| Crystal | Space group | Case | experiment | Theory | Remark | Result |
|---|---|---|---|---|---|---|
| EuAl2Si2 | P-3m1 | - | saturation moment per atom 1.4 μB (single crystal, in a saturating field, 2 K, SQUID magnetisation) | r²SCAN | the magnetic order is undecided | largest atomic magnetic moment 6.76 Bohr magnetons; μ_0M_s 0.75 T; magnitude of the spin polarisation P at the Fermi energy 71 %; energy gain of the FM state over the most stable alternative spin configuration 2 meV per magnetic atom |
| Ga1 Ni4 Zn3 | P4/mmm, #123 | - | - | r²SCAN | - | net magnetic moment μ 0.00 μ_B/atom |
| As1 K1 S1 Se1 | Cm, #8 | temperature: 300, doping: 20 | - | r²SCAN's bands with HSE06's correction to the gap (with spin-orbit coupling) | - | computed band gap (+) or band overlap (−) with spin–orbit coupling 0.79 eV |
| F1 Gd6 N1 O7 | Cm, #8 | - | - | r²SCAN | - | density 8.26 g/cm3; energy relative to competing phases 61 meV per atom; cohesive energy 6.79 eV per atom |
| Li2 Na8 O5 | R-3m, #166 | - | - | r²SCAN | - | atomic volume 12.8 Å3/atom |
| BaP4 | P42/nmc | - | - | r²SCAN+rVV10 | - | E_form -0.58 eV per atom |
| NaMn2SbTe | I41md | - | - | r²SCAN+rVV10 | - | atomic volume 26.8 Å3/atom |
| C1 Si3 Ta3 W2 | P6₃/mcm, #193 | - | - | r²SCAN | - | atomic volume 13.9 Å3/atom |
| Ac6NiMn5O18 | P-3 | - | - | r²SCAN+U | - | atomic volume 12.5 Å3/atom |
| Cu5Si2S7 | C2 | - | - | PBE | - | computed band gap Eg 0.00 eV |
| As2 Co1 Na1 Ni1 | I-4m2, #119 | - | - | r²SCAN | - | bulk modulus 64 GPa |
| aluminum oxychloride | Pmmn, #59 | - | density 2.6 g/cm³ (powder, X-ray density, X-ray diffraction) | r²SCAN | - | density 2.83 g/cm3; energy relative to competing phases -1 meV per atom; cohesive energy 5.21 eV per atom |